Calculations on LiTa2O5(OH) (space group Pmn21) with r2SCAN+rVV10 yield a calculated band gap of 3.7 eV.

With HSE06 hybrid DFT, we obtain for NaTl2GaF6 (space group Fm-3m) a calculated band gap of 5.6 eV.

Calculations on TmTa3O6 (space group P-62m) with DFT (PBE) (remark: 4f levels left out) yield a calculated band gap of 1.3 eV.

With DD-RSH-CAM with spin-orbit coupling, we obtain for Li3SbSe4 (space group P-43m) a calculated band gap of 4.4 eV.

Calculations on SrPdSn (space group Pnma) with DFT (PBE) yield a calculated band gap of 0.0 eV.

Calculations on Ba3SrF8 (space group I4/mmm) with PBE0 yield a calculated band gap of 9.4 eV.

Calculations on rock-salt KCl (space group Fm-3m) with HSE06 hybrid DFT yield a calculated band gap of 6.6 eV. In the lab, KCl (Fm-3m) shows a band gap of 8.5 eV.

Calculations on LiInGeSe4 (space group I-4) with HSE06 hybrid DFT yield a calculated band gap of 2.9 eV.

With HSE06 hybrid DFT, we obtain for TiAs2O7 (space group C2/c) a calculated band gap of 4.6 eV.

With DD-r2SCANH with spin-orbit coupling, we obtain for CsAsO3 (space group C2221) a calculated band gap of 7.8 eV.

Calculations on RbKCo2O4 (space group I-4) with r2SCAN meta-GGA yield a calculated band gap of 0.2 eV.

With r2SCAN meta-GGA, we obtain for Li2OsO3 (space group C2/m) a calculated band gap of 0.0 eV.